Calculated properties

Compound & Symmetry & System & Method & Remark & Result & experiment \\
\hline
MnPtSe4 & C2/m, #12 & - & PBEsol+SOC & - & largest atomic spin magnetic moment 3.070 Bohr magnetons; magnitude of the largest atomic orbital magnetic moment 0.024 Bohr magnetons & - \\
Pt2NiGa & I4/mmm & - & optB88-vdW & doubtful: it includes the strain energy of another functional's geometry & enthalpy of formation -0.34 eV per atom & - \\
MgCdSc4O2 & R-3m & 1 + 1 superlattice & DFT-r2SCAN & - & calculated energy band gap 0.00 eV & - \\
WC-type zirconium monotelluride & - & - & DFT-PBEsol & - & mean atomic volume 23.3 Å³ per atom & volume 23.63 Å³/atom (diffraction) \\
Sc3PS2 & Immm & - & BEEF-vdW & doubtful: it includes the strain energy of another functional's geometry & enthalpy of formation -1.82 eV per atom & - \\
HfTiAg2 & P4mm & 1 + 1 superlattice & DFT (LDA) & doubtful: the average over energy may be far from the value at the Fermi level itself, and can even change the other way & DOS near EF (about ±0.4 eV) 0.565 states/eV per atom & - \\
Ta4AuGa & I422 & - & MACE-MPA-0 (machine-learned potential) & - & single-crystal elastic constant C44 61.16 GPa; maximum zone-centre phonon frequency ω_max of the modelled cell 224.2 1/cm; Hill-averaged Poisson ratio 0.399; polycrystalline P-wave velocity 4.346 km/s; transverse sound velocity vt of the polycrystalline aggregate 1.781 km/s; elastic Debye temperature θD 230.9 K & - \\
Co4SnU & F-43m, #216 & - & DFT-PBEsol & - & enthalpy of formation -0.12 eV per atom & - \\
K6OSe2 & P-3m1, #164 & - & AM05 & - & CBM effective mass 0.30 m₀ & - \\
CoFe6MnNi2Pd2 & Pm, #6 & superlattice with 1/1 periodicity & AM05 & doubtful & DOS near EF (about ±0.4 eV) 1.004 states/eV per atom; electron spin polarization in an energy window around EF -25.11 %; largest atomic spin magnetic moment 2.632 Bohr magnetons & - \\
A15 GeTa3 & - & - & SCAN+rVV10 & doubtful: it includes the strain energy of another functional's geometry & enthalpy of formation -0.22 eV per atom & - \\
Al4AsAu3BaSr & P-4m2, #115 & superlattice with 2/2 periodicity & DFT-HSE06 & - & mean atomic volume 22.1 Å³ per atom & - \\